Computed values

Formula & Space group & System & Theory & Result & experiment \\
\hline
marcasite-type RuSb2 & Pnnm & - & DFT-HSE06 & calculated energy gap 0.49 eV & band gap = 0.29 eV (marcasite, single crystal, electrical resistivity) \\
AuNi5 & Cmmm & - & vdW-DF-cx & calculated energy gap 0.00 eV & - \\
K$_{2}$WO$_{4}$ & Fd$\bar{3}$m, #227 & - & DFT-PBEsol & m$_{h}$* (harmonic average over directions) 2.890 m₀; polycrystalline shear modulus in the Voigt-Reuss-Hill approximation 21.28 GPa; VRH Young's modulus 54.84 GPa; single-crystal elastic constant C11 85.36 GPa; single-crystal elastic constant C12 22.13 GPa & - \\
BaSrPb & F$\bar{4}$3m, #216 & - & DFT-HSE06 & calculated energy gap 0.47 eV & - \\
MgY$_{2}$SnO$_{6}$ & R$\bar{3}$, #148 & - & DFT (LDA) & average volume per atom 12.1 A^3/atom & - \\
Sc$_{2}$O$_{2}$Se & P$\bar{3}$m1, #164 & - & DFT-PBEsol & single-crystal elastic constant C13 89.06 GPa; single-crystal elastic constant C33 237.7 GPa; single-crystal elastic constant C44 89.34 GPa; Poisson's ratio (Voigt–Reuss–Hill average) 0.271; longitudinal sound velocity v$_{l}$ (polycrystalline) 7.061 km s⁻¹; transverse wave speed c$_{T}$ in a polycrystalline solid 3.960 km s⁻¹ & - \\
ordered Ti$_{1.5}$Zr$_{1.5}$Au & R32, #155 & constrained to the Ti$_{3}$Nb$_{3}$Au$_{2}$ lattice & WC & DOS within ~0.2 eV of E$_{F}$ 0.927 states/eV per atom & - \\
Ti2Ag2Cu2InAl & P-4m2 & - & DFT-r2SCAN & electron-phonon resistivity at 300 K 24.9 uOhm cm & - \\